Computed values

| crystal | space group | case | theory | remark | result | observed |
|---|---|---|---|---|---|---|
| ClNi3SbY2 | R3m | - | MACE-MPA-0 (machine-learned potential) | - | ΔHf -0.55 eV/atom | - |
| cubic CNb | - | - | SevenNet-0 (machine-learned potential) | - | G_Hill 135.8 GPa; Hill-averaged Young's modulus 353.2 GPa; C11 591.3 GPa; C12 147.6 GPa; C44 96.62 GPa | shear modulus 188 GPa (B1, 300 K), Young's modulus 429 GPa (polycrystal, 300 K, nanoindentation), C11 620 GPa (rock salt, single crystal), C12 200 GPa (rock salt, single crystal), C44 150 GPa (rock salt, single crystal) |
| Ta2Cr3CN4 | Amm2 | - | PBEsol | - | total magnetic moment per atom 0.04 μB/atom | - |
| Hf2N2O | Cm | +4.5% shear, axes [010] and [100] | PBE | - | me* 1.23 m0 | - |
| ordered AlAs0.5P0.5 | P-4m2 | - | PBE+D3(BJ) | without LO-TO splitting | highest phonon wavenumber at q = 0 (without LO–TO splitting) 421 cm^-1 | - |
| zinc blende GaP | - | - | AM05 | doubtful: it includes the strain energy of another functional's geometry | ΔHf -0.41 eV/atom | formation enthalpy -103.2 kJ/mol, or -0.5348 eV/atom (298 K, tin solution calorimetry) |
| ordered In0.125Al0.875N | Pm | lattice parameters set to GaAl7N8 values | HSE06@PBE | - | computed minimum direct band gap 4.353 eV | - |
| ReS2Se2V | P3m1 | lattice parameters set to TaReS2Se2 values | PBE+D3(BJ) | - | spin polarisation of the electronic states near the Fermi level -19.13 %; largest local magnetic moment (spin contribution) 0.541 Bohr magnetons | - |
| In2PBr | Ima2 | - | PET-MAD-S 1.6 (machine-learned potential) | - | atomic volume 28.4 Å³ per atom | - |
| GeSi3O8 | P3 | +2% biaxial strain in the (10-10) plane, other dimensions held | PET-OMat-S (machine-learned potential) | - | strain energy Es 6.898 meV/atom; average in-plane stress (tensile positive) 3.299 GPa | - |
| ordered Sn0.75Ge0.25Se2 | P2/m | - | PBE0@PBE | doubtful: the step to a band edge, which was taken from another method's bands, may not hold here | computed minimum direct band gap 1.452 eV | - |
| GeO4Ru | Cmmm | - | PBE | - | ρ 6.351 g/cc; mean nearest-neighbor separation 1.941 Å; lattice parameter a 6.375 Å; length of lattice vector b 6.429 Å; cell length c 3.033 Å; ⟨dNN⟩ (Ru site, 6-fold coordination) 1.980 Å | - |